Simulation summary

When LiCuAl2O4 in P-3m1, no. 164 is calculated with hybrid DFT (HSE06), the theoretical min. direct gap is 4.15 eV. When α-SnS is calculated with r²SCAN+rVV10, the volume per atom is 24.6 Å^3/atom. Measurements on it find a volume of 24.54 Å³/atom (diffraction). We ran r²SCAN+rVV10 on Cr3O5 in Cmcm, no. 63 and found that its D_calc is 4.62 g/cc, its ΔE vs. competing phases is 66 meV atom⁻¹, its cohesive energy of the solid is 5.52 eV/atom and its DOS at EF is 0.60 per eV per atom. When CaLaAlGeN4 in P21, no. 4 is calculated with PBEsol, at the ground state's structure, the estimated EC − E_5d(Ce³⁺) is 0.53 eV. We ran DFT (PBEsol) on anosovite-type Ta3N5 and found that its net magnetization is 0.00 Bohr magnetons per atom. We ran DFT (PBEsol) on a neutral O vacancy defect in Nd2Ir2O7 in Fd-3m, no. 227 (O-rich) and found that its defect formation enthalpy ΔHf is 4.00 eV. When the (101) surface of CdAlSiP3 in P21, no. 4 is calculated with r²SCAN+rVV10, the IP is 5.56 eV. We ran DFT (r2SCAN) on IrPt3Si2 in Pmmm and found that its net magnetization is 0.00 Bohr magnetons per atom. When RbLiSi10O21 in P2/c, no. 13 is calculated with r²SCAN+rVV10, the theoretical VBM–CBM gap is 5.32 eV. We ran DFT (r2SCAN) on AgHF2 in Amm2, no. 38 and found that its enthalpy of formation is -1.41 eV/atom. We ran DFT (r2SCAN) on KSr4GdYAl(BO3)6 in P1, no. 1 and found that its bulk modulus B0 is 82 GPa. When the (0001) surface of Ag2MgHf3Se8 in R-3m, no. 166 (slab: large) is calculated with the study of adsorption in HSE06 (starting from r²SCAN's structures), the adsorption energy E_ads of CO calculated with the HSE06 hybrid functional is -0.50 eV.